DFT results

Calculations on Br₆NbV (I4/mmm) with r²SCAN yield a largest local spin magnetic moment μ_spin of 2.562 μB.
With PBEsol+SOC, we obtain for CrCu₂InO₄ (C2/m) (remark: not the ground state) a largest local spin magnetic moment μ_spin of 2.804 μB and a largest absolute orbital contribution to an atom's magnetic moment of 0.032 μB.
Calculations on Bi₂Mn₂Sr (I4/mmm) (0.5 GPa) with LDA yield a largest local spin magnetic moment μ_spin of 3.611 μB.
Calculations on Hg₃Mn₅S₈ (P3m1) with EV93 (remark: not the ground state) yield a largest local spin magnetic moment μ_spin of 4.425 μB.
With PBEsol0, we obtain for spinel GeNi₂O₄ a largest local spin magnetic moment μ_spin of 1.724 μB. In the lab, it shows an ordered moment of 2.2 μB (spinel, for Ni, neutron diffraction).
Calculations on Au₂NiO₂Se₂Sr₂ (I4/mmm) with r²SCAN (remark: doubtful) yield a largest local spin magnetic moment μ_spin of 1.447 μB.
Calculations on FeI₄Li (I4̄) with r2SCAN50 yield a largest local spin magnetic moment μ_spin of 4.118 μB.
With LDA, we obtain for ilmenite-type MnO₃Zn a largest local spin magnetic moment μ_spin of 2.912 μB.
Calculations on MnNaO₂ (P2/c) with GGA-PBEsol yield a largest local spin magnetic moment μ_spin of 3.159 μB. In experiments on MnNaO2 (C2/m), the ordered moment is 2.92 μB (for Mn).
Calculations on S₂Te₂TiW (P6̄m2) (-1% strain applied along the [112̄0] axis) with HSEsol yield a largest local spin magnetic moment μ_spin of 0.054 μB.
With B1WC, we obtain for perovskite GdO₃Sc a largest local spin magnetic moment μ_spin of 6.833 μB.
Calculations on MnScAlS2Se2 (P1) with TPSS yield a largest local spin magnetic moment μ_spin of 4.272 μB.
Calculations on ZnMn2SnO6 (R3) with LDA yield a largest local spin magnetic moment μ_spin of 4.082 μB.
With LDA (VWN), we obtain for Rb2LiMoF6 (Fm-3m) (on the lattice of K2LiMoF6) a largest local spin magnetic moment μ_spin of 1.896 μB.
With WC, we obtain for CuF₆Ge (P1̄) ((001) plane strained biaxially by -1.5%) a largest local spin magnetic moment μ_spin of 0.721 μB.
With PBEsol+U+SOC, we obtain for BaMoAsO6 (P312) a largest local spin magnetic moment μ_spin of 0.887 μB and a largest absolute orbital contribution to an atom's magnetic moment of 0.005 μB.